Computed values

TlPO3 (P-421c), uniaxial [001] strain of +1%, laterally clamped
functional: DFT-PBEsol
theoretical band gap: 3.32 eV

MnPtTe2 (Imm2), biaxially strained by +3.6% in the (001) plane, cell otherwise fixed
functional: DFT-PBEsol
magnetic moment: 0.95 μB/atom

B2 YRh (Pm-3m)
functional: PET-OMAD-S (machine-learned potential)
bulk modulus: 110 GPa

MoTe4Br (P-1), 4 GPa
functional: PBE+D3(BJ)
volume: 26.0 Å³/atom

FeCr2O4 (Fd-3m)
functional: DFT-PBE
remark: doubtful: it includes the strain energy of another functional's geometry
formation energy: -1.71 eV/atom
observed: formation enthalpy -1444.7 kJ/mol (chromite, 298 K)

hexagonal CsMgCl3 (P63/mmc), biaxially strained by -4.5% in the (0001) plane, cell otherwise fixed
functional: DFT (LDA)
lowest optical phonon at the zone centre (negative if imaginary): 53.77 cm⁻¹

GeSi3 (C2)
functional: MACE-MPA-0 (machine-learned potential)
lowest optical phonon at the zone centre (negative if imaginary): 87.20 cm⁻¹

SrHg (Pm-3m)
functional: DFT (LDA)
volume: 28.6 Å³/atom
observed: volume 30.16 Å³/atom (diffraction)

MnFe2Pd3Ni6 (Pmm2)
functional: DFT-PBEsol
lattice constant a: 3.618 Å
lattice constant b: 3.634 Å
lattice constant c: 10.85 Å
density: 9.759 g/cm³
mean distance to the nearest neighbour: 2.502 Å

Sn2HfS6 (P-3m1), under biaxial strain of -2% in the (0001) plane
functional: DFT-PBEsol
hole mass (harmonic mean over directions): 0.354 m_e

CPb3 (P-4m2)
functional: PET-MAD-S 1.6 (machine-learned potential)
volume: 27.7 Å³/atom

YMg3Si2 (P6/mmm), 0.5 GPa
functional: DFT-PBEsol
change in volume: -0.789 %

Li2TiWF12 (R-3m), under biaxial strain of -1.5% in the (0001) plane
functional: PBE+D3(BJ)
volume: 15.6 Å³/atom

1T-TiS2, under biaxial strain of +2% in the (0001) plane
functional: GFN1-xTB (tight binding)
remark: doubtful: it relaxed to a cell whose proportions differ from the given one's by over 8%
lowest optical phonon at the zone centre (negative if imaginary): 210.4 cm⁻¹

MgZnO2 (R-3m)
functional: DFT-PBEsol
theoretical smallest direct gap: 2.880 eV
observed: MgZnO2 (alloy, P63mc): band gap 4.5 eV (film)

Ga2PAs (Pmc21), +1.2% axial strain in the [010] direction
functional: HSE06@PBE
theoretical band gap: 1.50 eV
observed: unstrained GaP0.5As0.5 (alloy, F-43m): band gap 2.05 eV

Ti2Nb2CN3 (I4/mmm)
functional: PW91
theoretical band gap: 0.00 eV

L12 Fe3Pd, ferromagnetic
functional: DFT-PBE
formation energy: 0.07 eV/atom

WZ InP
functional: hybrid DFT (HSE06)
theoretical smallest direct gap: 1.425 eV
observed: InP (P63mc): band gap 1.42 eV (nanostructure, 300 K, photoluminescence)

Tl6SiGeF14 (Cmmm), biaxially strained by +2.4% in the (100) plane, cell otherwise fixed
functional: DFT (r2SCAN)
energy relative to the unstrained cell: 3.404 meV/atom
mean in-plane stress, positive in tension: 1.866 GPa

CoNiSi2 (Pmn21), under biaxial strain of -1.5% in the (100) plane
functional: SevenNet-l3i5 (machine-learned potential)
remark: doubtful: it relaxed to a cell whose proportions differ from the given one's by over 8%
energy relative to the unstrained cell: 1.160 meV/atom
mean in-plane stress, positive in tension: -0.974 GPa

GaAlSb2 (Cm)
functional: revPBE+D3
electron effective mass: 0.05 m_e

Co3Pt2Ni3 (P4mm)
functional: rev-vdW-DF2
volume: 12.0 Å³/atom

Mg3Zn2S5 (I4/mmm), 20 GPa
functional: vdW-DF-cx
electron effective mass: 0.33 m_e

AuSbH4 (Cmmm), 4.5 GPa
functional: r2SCAN+D3(BJ)
theoretical band gap: 0.00 eV

ZrSi2O6 (C222), biaxially strained by +2.4% in the (001) plane, cell otherwise fixed
functional: DFT-PBEsol
mean distance to the nearest neighbour: 1.677 Å
shortest distance from O to its first shell of neighbours: 1.641 Å
longest distance from O to its first shell of neighbours: 1.641 Å

ScInAlN3 (Imm2), +0.8% axial strain in the [001] direction
functional: DFT-PBEsol
hole mass (harmonic mean over directions): 0.520 m_e
energy relative to the unstrained cell: 0.657 meV/atom
uniaxial stress, positive in tension: 2.759 GPa

CdZnS2 (P-4m2)
functional: DFT-PBEsol
elastic constant C33: 92.83 GPa
elastic constant C44: 34.29 GPa
Poisson's ratio (Hill average): 0.344
longitudinal speed of sound in a polycrystal: 4.718 km/s
transverse speed of sound in a polycrystal: 2.301 km/s
elastic Debye temperature: 275.6 K

TiNbSi2 (P4/mmm)
functional: DFT (LDA)
density of states within about 0.2 eV of the Fermi level: 0.594 states/eV per atom
mean Fermi velocity: 3.886 10⁵ m/s

Sr2TiSnO6 (P4mm), +1.5% biaxial strain in the (001) plane
functional: DFT-PBE
theoretical band gap: 3.06 eV

SnReS3Se (P3m1), under biaxial strain of +1.5% in the (0001) plane
functional: PBE+D3(BJ)
lattice constant a: 3.497 Å
lattice constant c: 23.44 Å
density: 6.422 g/cm³
mean distance to the nearest neighbour: 2.533 Å
shortest distance from S to its first shell of neighbours: 2.431 Å
longest distance from S to its first shell of neighbours: 2.603 Å

GaSBr (Pmmn)
functional: PBE+D3(BJ)
bulk modulus: 27 GPa